Simulation summary

NbMoS$_{4}$ (niobium molybdenum sulfide) (P$\bar{6}$m2) (at a pressure of 1.5 GPa) was studied in PBE+D3(BJ), where its length of lattice vector a equals 3.208 Å, its c lattice constant equals 11.76 Å, its volumetric mass density equals 5.024 g cm⁻³, its average nearest-neighbor distance ⟨d$_{NN}$⟩ equals 2.425 Å and its Nb-site bond length averaged over the 6 nearest neighbours equals 2.443 Å.
Fe$_{3}$Co$_{2}$Ni intermetallic (Cmmm) (biaxial ε$_{∥}$ = -0.75%, (010) plane) was studied in DFT-PBE, where its length of lattice vector a equals 3.878 Å, its lattice constant b equals 11.81 Å, its c lattice constant equals 2.982 Å, its volumetric mass density equals 8.364 g cm⁻³, its average nearest-neighbor distance ⟨d$_{NN}$⟩ equals 2.447 Å and its shortest Co–X distance (X in the first shell) equals 2.447 Å.
Within DFT-PBEsol, MoHg$_{6}$ intermetallic (Fm$\bar{3}$m) is found to have a length of lattice vector a of 8.473 Å, a volumetric mass density of 14.19 g cm⁻³ and an average nearest-neighbor distance ⟨d$_{NN}$⟩ of 2.996 Å.
Within DFT-r2SCAN, HfZr2GeO8 (Amm2) (at 4.5 GPa) is found to have a length of lattice vector a of 3.560 Å, a lattice constant b of 6.850 Å, a c lattice constant of 10.53 Å, a volumetric mass density of 7.261 g cm⁻³, an average nearest-neighbor distance ⟨d$_{NN}$⟩ of 1.954 Å and a shortest Zr–X distance (X in the first shell) of 1.920 Å.
ordered Cd$_{0.5}$Zn$_{0.5}$Te (P3m1) was studied in DFT-PBEsol, where its length of lattice vector a equals 4.435 Å, its c lattice constant equals 21.89 Å, its volumetric mass density equals 5.785 g cm⁻³ and its average nearest-neighbor distance ⟨d$_{NN}$⟩ equals 2.696 Å.
ordered InP$_{0.25}$Sb$_{0.75}$ (P3m1) (biaxial ε$_{∥}$ = -0.8%, (0001) plane) was studied in DFT-PBEsol, where its length of lattice vector a equals 4.452 Å, its c lattice constant equals 14.85 Å, its volumetric mass density equals 5.575 g cm⁻³, its average nearest-neighbor distance ⟨d$_{NN}$⟩ equals 2.706 Å, its shortest P–X distance (X in the first shell) equals 2.559 Å and its maximum first-shell bond length around phosphorus equals 2.664 Å.
Within DFT-r2SCAN, NaCl-type protactinium mononitride is found to have a length of lattice vector a of 4.946 Å, a volumetric mass density of 13.45 g cm⁻³, an average nearest-neighbor distance ⟨d$_{NN}$⟩ of 2.473 Å and a min. NN distance for Pa of 2.473 Å. Experimentally, it has a = 5.047 Å (NaCl type).
Within PBE+U, Rb$_{2}$Fe$_{3}$Ge$_{5}$O$_{14}$ (P$\bar{1}$) is found to have a length of lattice vector a of 6.248 Å, a lattice constant b of 7.221 Å and a c lattice constant of 7.929 Å.
gallium orthoniobate (GaNbO$_{4}$) (C2/m) (biaxial ε$_{∥}$ = -0.75%, (010) plane) was studied in DFT-PBEsol, where its length of lattice vector a equals 12.44 Å, its lattice constant b equals 3.812 Å, its c lattice constant equals 6.563 Å, its volumetric mass density equals 5.083 g cm⁻³, its average nearest-neighbor distance ⟨d$_{NN}$⟩ equals 1.881 Å and its shortest O–X distance (X in the first shell) equals 1.794 Å. Experiment gives GaNbO4 (C2/m) a = 12.66, b = 3.792, c = 6.615 Å (diffraction, on the paper's own axes).
face-centered cubic elemental rhodium (at a pressure of 6 GPa) was studied in DFT-PBEsol, where its length of lattice vector a equals 3.755 Å, its volumetric mass density equals 12.91 g cm⁻³, its average nearest-neighbor distance ⟨d$_{NN}$⟩ equals 2.655 Å, its shortest Rh–X distance (X in the first shell) equals 2.655 Å, its maximum first-shell bond length around rhodium equals 2.655 Å and its relative volume change equals -1.916 %. In the lab, Rh (Fm-3m) at ambient pressure shows a density of 12.41 g/cm³ (wrought metal). In the lab, Rh (cF4, Fm-3m) at ambient pressure shows a = 3.804 Å.
Within DFT-PBE, MnSnTe3 (R3) is found to have a length of lattice vector a of 7.348 Å, a c lattice constant of 18.60 Å, a volumetric mass density of 6.372 g cm⁻³ and an average nearest-neighbor distance ⟨d$_{NN}$⟩ of 2.771 Å.
ordered Ge$_{0.5}$Si$_{0.5}$C (R3m) (at a pressure of 4 GPa) was studied in PBE+D3(BJ), where its length of lattice vector a equals 3.128 Å, its c lattice constant equals 16.29 Å, its volumetric mass density equals 4.503 g cm⁻³, its average nearest-neighbor distance ⟨d$_{NN}$⟩ equals 1.889 Å, its shortest Si–X distance (X in the first shell) equals 1.855 Å and its maximum first-shell bond length around silicon equals 1.855 Å.
Within DFT-PBE, Cu$_{2}$NF (P$\bar{4}$m2) (biaxial ε$_{∥}$ = -1.5%, (001) plane) is found to have a length of lattice vector a of 2.896 Å, a c lattice constant of 5.664 Å, a volumetric mass density of 5.595 g cm⁻³, an average nearest-neighbor distance ⟨d$_{NN}$⟩ of 1.956 Å, a shortest N–X distance (X in the first shell) of 1.880 Å and a maximum first-shell bond length around nitrogen of 1.880 Å.
Within DFT-r2SCAN, SiGe5N8 (Pm) (-0.75% biaxial strain in the (001) plane) is found to have a length of lattice vector a of 7.906 Å, a lattice constant b of 3.029 Å, a c lattice constant of 8.000 Å, a volumetric mass density of 5.014 g cm⁻³, an average nearest-neighbor distance ⟨d$_{NN}$⟩ of 1.799 Å and a shortest N–X distance (X in the first shell) of 1.733 Å.
Within DFT-PBEsol, ordered In$_{0.5}$Al$_{0.5}$N (P3m1) (-1.5% [0001] uniaxial strain) is found to have a length of lattice vector a of 3.318 Å, a c lattice constant of 5.360 Å, a volumetric mass density of 5.519 g cm⁻³, an average nearest-neighbor distance ⟨d$_{NN}$⟩ of 1.946 Å, a shortest In–X distance (X in the first shell) of 2.085 Å and a maximum first-shell bond length around indium of 2.159 Å.
Cd2Zn2S3Se (Pmm2) was studied in DFT (LDA), where its length of lattice vector a equals 3.927 Å, its lattice constant b equals 3.952 Å, its c lattice constant equals 11.33 Å, its volumetric mass density equals 5.012 g cm⁻³ and its average nearest-neighbor distance ⟨d$_{NN}$⟩ equals 2.396 Å.
Within DFT (LDA), ordered InTe$_{0.25}$Se$_{0.5}$S$_{0.25}$ (Fmm2) (biaxial ε$_{∥}$ = -4.5%, (001) plane) is found to have a length of lattice vector a of 6.367 Å, a lattice constant b of 10.69 Å, a c lattice constant of 11.60 Å, a volumetric mass density of 6.533 g cm⁻³, an average nearest-neighbor distance ⟨d$_{NN}$⟩ of 2.715 Å and a shortest Te–X distance (X in the first shell) of 2.781 Å.
Within DFT-PBE, ordered Zr$_{0.5}$Ti$_{0.5}$Ge$_{2}$O$_{6}$ (C2) is found to have a length of lattice vector a of 10.33 Å, a lattice constant b of 9.200 Å, a c lattice constant of 5.689 Å, a volumetric mass density of 4.059 g cm⁻³, an average nearest-neighbor distance ⟨d$_{NN}$⟩ of 1.792 Å and a β (conventional cell) of 109.8 degrees.
Within DFT-PBE, Hf$_{5}$CN$_{4}$ (R$\bar{3}$m) is found to have a length of lattice vector a of 3.227 Å, a c lattice constant of 39.41 Å, a volumetric mass density of 13.46 g cm⁻³, an average nearest-neighbor distance ⟨d$_{NN}$⟩ of 2.268 Å, a shortest N–X distance (X in the first shell) of 2.263 Å and a maximum first-shell bond length around nitrogen of 2.319 Å.
ordered Ge$_{0.75}$Si$_{0.25}$ (P$\bar{4}$m2) was studied in DFT-PBE, where its length of lattice vector a equals 4.013 Å, its c lattice constant equals 5.673 Å, its volumetric mass density equals 4.471 g cm⁻³ and its average nearest-neighbor distance ⟨d$_{NN}$⟩ equals 2.447 Å.
Within DFT-PBEsol, H$_{4}$NBr phase IV is found to have a length of lattice vector a of 3.959 Å, a volumetric mass density of 2.620 g cm⁻³ and an average nearest-neighbor distance ⟨d$_{NN}$⟩ of 1.270 Å. Experiment gives H4NBr (P-43m) a = 4 Å (diffraction). Experiment gives H4NBr (CsCl type, Pm-3m) a density of 2.4 g/cm³ (293 K).
Within PBE+D3(BJ), VSnS$_{4}$ (vanadium tin sulfide) (P2/m) (-0.8% [001] uniaxial strain) is found to have a length of lattice vector a of 5.437 Å, a lattice constant b of 3.447 Å, a c lattice constant of 6.218 Å, a volumetric mass density of 4.245 g cm⁻³, an average nearest-neighbor distance ⟨d$_{NN}$⟩ of 2.405 Å and a shortest V–X distance (X in the first shell) of 2.362 Å.
CoNiCu$_{2}$ intermetallic (P4mm) (biaxial ε$_{∥}$ = -3.6%, (001) plane) was studied in DFT (LDA), where its length of lattice vector a equals 2.359 Å, its c lattice constant equals 7.316 Å, its volumetric mass density equals 9.979 g cm⁻³, its average nearest-neighbor distance ⟨d$_{NN}$⟩ equals 2.359 Å, its shortest Cu–X distance (X in the first shell) equals 2.359 Å and its maximum first-shell bond length around copper equals 2.520 Å.
MgMnTe$_{2}$ (magnesium manganese telluride) (Cm) (+1.5% [001] uniaxial strain) was studied in DFT-PBEsol, where its length of lattice vector a equals 7.626 Å, its lattice constant b equals 4.471 Å, its c lattice constant equals 7.396 Å, its volumetric mass density equals 4.404 g cm⁻³, its average nearest-neighbor distance ⟨d$_{NN}$⟩ equals 2.703 Å and its shortest Te–X distance (X in the first shell) equals 2.679 Å.
Within DFT-r2SCAN, yttrium monoaluminate (YAlO$_{3}$) (R32) (at a pressure of 4 GPa) is found to have a length of lattice vector a of 5.323 Å, a c lattice constant of 13.61 Å, a volumetric mass density of 4.888 g cm⁻³, an average nearest-neighbor distance ⟨d$_{NN}$⟩ of 1.993 Å and a min. NN distance for Al of 1.952 Å. In experiments on YAlO3 (perovskite, Pnma) at ambient pressure, the density is 5.37 g/cm³ (single crystal).
TaMo$_{3}$S$_{8}$ (tantalum molybdenum sulfide) (Imm2) (biaxial ε$_{∥}$ = +4.5%, (010) plane) was studied in r2SCAN+D3(BJ), where its length of lattice vector a equals 3.358 Å, its lattice constant b equals 24.07 Å, its c lattice constant equals 5.820 Å, its volumetric mass density equals 5.120 g cm⁻³, its average nearest-neighbor distance ⟨d$_{NN}$⟩ equals 2.448 Å and its shortest Mo–X distance (X in the first shell) equals 2.442 Å.
Within DFT-r2SCAN, AgCu$_{2}$Ge (silver copper germanide) (F$\bar{4}$3m) (at a pressure of 6 GPa) is found to have a length of lattice vector a of 6.021 Å, a volumetric mass density of 9.362 g cm⁻³, an average nearest-neighbor distance ⟨d$_{NN}$⟩ of 2.607 Å and a Ge-site bond length averaged over the 8 nearest neighbours of 2.607 Å.
Pb$_{2}$HfSnO$_{6}$ (lead hafnium tin oxide) (P4mm) was studied in DFT-PBEsol, where its length of lattice vector a equals 4.105 Å, its c lattice constant equals 8.237 Å, its volumetric mass density equals 9.663 g cm⁻³ and its average nearest-neighbor distance ⟨d$_{NN}$⟩ equals 2.138 Å.
In$_{4}$GaAlAs$_{6}$ (indium gallium aluminum arsenide) (Cm) (at a pressure of 3 GPa) was studied in DFT-r2SCAN, where its length of lattice vector a equals 18.15 Å, its lattice constant b equals 4.151 Å, its c lattice constant equals 8.301 Å, its volumetric mass density equals 5.486 g cm⁻³, its average nearest-neighbor distance ⟨d$_{NN}$⟩ equals 2.520 Å and its shortest In–X distance (X in the first shell) equals 2.586 Å.
NbWO$_{4}$ (niobium tungsten oxide) (Cmmm) (biaxial ε$_{∥}$ = +2%, (001) plane) was studied in DFT-PBE, where its length of lattice vector a equals 7.177 Å, its lattice constant b equals 7.237 Å, its c lattice constant equals 2.757 Å, its volumetric mass density equals 7.902 g cm⁻³, its average nearest-neighbor distance ⟨d$_{NN}$⟩ equals 2.031 Å and its shortest Nb–X distance (X in the first shell) equals 2.093 Å.
Within DFT-PBEsol, tetragonal perovskite monostrontium ruthenate (I4/mcm) (biaxial ε$_{∥}$ = +0.5%, (001) plane) is found to have a length of lattice vector a of 5.509 Å, a c lattice constant of 7.872 Å, a volumetric mass density of 6.581 g cm⁻³, an average nearest-neighbor distance ⟨d$_{NN}$⟩ of 2.085 Å, a shortest O–X distance (X in the first shell) of 1.968 Å and a maximum first-shell bond length around oxygen of 1.980 Å. As measured, unstrained SrRuO3 (orthorhombic perovskite, Pnma) has a density of 6518 kg/m³.
Within DFT-PBEsol, monoclinic MoTaHfSi₆ (P2) (ε_biax = +2.4% in the (100) plane) is found to have a length of lattice vector a of 4.739 Å, a lattice constant b of 6.724 Å, a c lattice constant of 4.888 Å, a volumetric mass density of 7.698 g cm⁻³, an average nearest-neighbor distance ⟨d$_{NN}$⟩ of 2.602 Å and a shortest Hf–X distance (X in the first shell) of 2.682 Å.